With HSE06, we obtain for Ru2O2F5 (space group P-1, No. 2) a theoretical band-gap energy of 1.2 eV. With r2SCAN, we obtain for a (001)-oriented Ba2Sr2Hf3Nb4O15 surface (space group P4/mbm, No. 127) a surface formation energy of 1.1 J m⁻². With r2SCAN, we obtain for BaCuTeF (space group P21/m, No. 11) a theoretical band-gap energy of 1.4 eV. Measurements on BaCuTeF (P4/nmm) find a band gap of 2.3 eV. Calculations on cesium scandium oxide (Cs2Sc4O7) (space group P21/c, No. 14) with r2SCAN yield a total magnetic moment per atom of 0.0 Bohr magnetons per atom. Calculations on iridium indium antimonide (IrIn15Sb16) (space group I-4m2, No. 119) with r2SCAN+rVV10 yield a theoretical band-gap energy of 0.0 eV. With r2SCAN, we obtain for lithium copper oxide (Li5CuO4) (space group C2/m, No. 12) a total magnetic moment per atom of 0.0 Bohr magnetons per atom. Calculations on silver zinc gallium telluride (AgZn2GaTe4) (space group I-42m, No. 121) with G0W0 with spin-orbit coupling yield a theoretical band-gap energy of 1.6 eV. Calculations on vanadium oxide (V2O5) (space group P1, No. 1) with r2SCAN+rVV10 yield a total magnetic moment per atom of 0.0 Bohr magnetons per atom. With r2SCAN+rVV10, we obtain for ZnGaGeN3 (space group Cc) a K0 of 192 GPa. With r2SCAN, we obtain for the (11-20) surface of B3AsP2 (space group P3m1) a surface formation energy of 1.5 J m⁻². Calculations on the (111) facet of Ba-Au-Ga compound BaAu3Ga4 (space group P4/mmm, No. 123) with r2SCAN yield a surface formation energy of 0.7 J m⁻². With RPBE, we obtain for the (021) surface of HfNiH3 (space group Cmcm) an energy of adsorption of CO (GGA-RPBE) of -1.05 eV. With HSEsol, we obtain for potassium radium barium oxide (K2Ra2BaO4) (space group R-3m, No. 166) a formation energy per atom of -2.0 eV/atom. With r2SCAN, we obtain for hafnium nitride (Hf3N) (space group R-3m, No. 166) a formation energy per atom of -1.0 eV/atom. Calculations on He_{i} in Na3Lu4YAg2O10 (space group R-3m, No. 166) with r2SCAN (remark: in a cell of 60 atoms) yield a binding energy for single-He insertion of -0.87 eV and an excess volume of the cell with one added He atom over the pristine cell of -0.6 Å³. With r2SCAN+rVV10, we obtain for indium chloride (InCl) (space group I-42m, No. 121) a density of 4.45 g/cm3, a formation energy with respect to competing phases of 29 meV/atom and a cohesive energy of the solid of 2.96 eV/atom. In the lab, InCl (P213) shows a density of 4.19 g/cm³ (yellow form) and a cohesive energy of 2.95 eV per atom. With r2SCAN+rVV10, we obtain for a (10-12)-oriented Be3ZnPo4 surface (space group P3m1, No. 156) a surface formation energy of 0.5 J m⁻². With the study of doping limits (r2SCAN, against HSE06's band edges), we obtain for double perovskite La2ZnTiO6 a p-type doping limit relative to the valence band maximum of 1.59 eV and an E_CBM − E_pin for n-type doping of 1.19 eV. Calculations on the (010) facet of cadmium palladium telluride (Cd15PdTe15) (space group Pmn21, No. 31) with learned potential, on a structure that it relaxed and DFT didn't yield a ΔE_O* (MLFF energy and relaxation, not DFT-relaxed) of 1.91 eV, a ΔE_S* (MLFF energy and relaxation, not DFT-relaxed) of 0.46 eV and an E_ads(O) − E_ads(S) from an MLIP (MLIP-relaxed structure, no DFT relaxation) of 1.46 eV. With HSE06, we obtain for Ir2SiO5 (space group P-1, No. 2) a theoretical lowest direct bandgap of 2.55 eV, a bandgap calculated with spin–orbit coupling (SOC) of 2.54 eV, a density of 9.42 g/cm3 and a formation energy with respect to competing phases of 260 meV/atom. With r2SCAN+rVV10, we obtain for tin telluride (SnTe) (space group Ama2, No. 40) a total magnetic moment per atom of 0.0 Bohr magnetons per atom. With r2SCAN, we obtain for KMo5SeS9 (space group P-1, No. 2) a modulus of rigidity of 18 GPa and a modulus of elasticity of 47 GPa. Calculations on Mn2WSi (space group Fm-3m) with r2SCAN yield a density of 11.25 g/cm3, a formation energy with respect to competing phases of 127 meV/atom, a cohesive energy of the solid of 4.91 eV/atom and a density of states at the Fermi energy of 0.25 per eV per atom. Calculations on the (001) surface of Ru2AlGeSi (space group P4/mmm) (sites: 2) with RPA, on RPBE's structures yield a CO adsorption energy E_ads calculated within the random-phase approximation (RPA) of -0.27 eV. With HSE06, we obtain for Rb2Ba5F12 (space group R-3m) a theoretical lowest direct bandgap of 7.28 eV. With HSE06, we obtain for SrGa12O19 (space group P63/mmc) a volume of 10 Å³ per atom. With HSE06, we obtain for KAg2VS4 (space group I-42m) a theoretical band-gap energy of 0.6 eV. Calculations on Sr3Ga3Ge2TaO14 (space group P321, No. 150) with HSE06 yield a volume of 14 Å³ per atom. Calculations on a (331)-oriented Mg4As2Se surface (space group Fd-3m, No. 227) with r2SCAN (remark: perhaps lowered by a distortion) yield a surface formation energy of 0.8 J m⁻². Calculations on Sc3WRe5 (space group R-3m) with PBEsol yield a K0 of 234 GPa. With r2SCAN, we obtain for the Fe-Ni-Rh-Zn compound FeNiRh2Zn2 (space group P-3m1, No. 164) a formation energy per atom of -0.3 eV/atom. Calculations on Cu3As (space group P63/mmc) with r2SCAN+rVV10 yield a K0 of 140 GPa.